DFT results

## sodium monouranate (Pccn, no. 56)
r2SCANh results
theoretical band gap E_g: 3.4 eV

## wolframite-type nickel molybdate (P2/c, no. 13)
HSE06 results
theoretical band gap E_g: 3.5 eV
measured: band gap 1.7 eV (polycrystal, 295 K, optical reflectance edge)

## half-Heusler InLiGe (F-43m, no. 216)
r2SCAN results
theoretical band gap E_g: 0.0 eV

## Co13Pd3 (Amm2)
r2SCAN results
theoretical band gap E_g: 0.0 eV

## cassiterite (stannic oxide)
r2SCAN results
theoretical band gap E_g: 1.8 eV
measured: band gap 3.5 eV (rutile)

## ZnHgMg₂S₄ (I-42m, no. 121)
HSE06 results
theoretical band gap E_g: 2.8 eV

## Cu₂SrSe₂ (P-3m1, no. 164)
HSE06 results
theoretical band gap E_g: 1.7 eV

## strontium copper tellurate (I4/m, no. 87)
HSE06 results
theoretical band gap E_g: 3.6 eV

## Ga₂Si₂O₇ (C2/c, no. 15)
G0W0 with spin-orbit coupling results
theoretical band gap E_g: 7.2 eV

## YCuSeS (P3m1)
HSE06 results
theoretical band gap E_g: 2.2 eV

## MoScSi (P-62m, no. 189)
r2SCAN results
theoretical band gap E_g: 0.0 eV

## TlLiCl₂ (Cmcm, no. 63)
HSE06 results
theoretical band gap E_g: 4.1 eV

## GaAlP₂O₈ (P3₁21, no. 152)
HSE06 results
theoretical band gap E_g: 7.1 eV

## monetite (dibasic calcium phosphate) (P1, no. 1)
HSE06 results
theoretical band gap E_g: 7.4 eV

## Hf₇SiO₁₆ (P1, no. 1)
HSE06 results
theoretical band gap E_g: 6.1 eV

## hexagonal zinc metatitanate
HSE06 results
theoretical band gap E_g: 4.9 eV
measured: band gap 3.1 eV

## Ta₃ZrLaO₁₁ (P6₃22, no. 182), start: HSE06
GW (G0W0 from HSE06) results
theoretical band gap E_g: 6.0 eV

## Rb2LiCl3 (Cmcm)
HSE06 results
theoretical band gap E_g: 6.6 eV

## arsenopyrite-type RuSbTe (P21/c)
evGW0 results
theoretical band gap E_g: 0.9 eV
measured: band gap 0.5 eV

## cubic potassium aluminate
r2SCAN results
theoretical band gap E_g: 3.7 eV

## BaLi₂GeSe₄ (I-42m, no. 121)
HSE06 results
theoretical band gap E_g: 2.3 eV
measured: band gap 2.4 eV (powder)

## CaCoNiSi2 (I-4m2)
r2SCAN results
theoretical band gap E_g: 0.0 eV

## Pd₃MgP₂ (C2/m, no. 12)
HSE06 with spin-orbit coupling results
theoretical band gap E_g: 0.0 eV

## Ti₂MnS₆ (P-3m1, no. 164)
HSE06 results
theoretical band gap E_g: 0.6 eV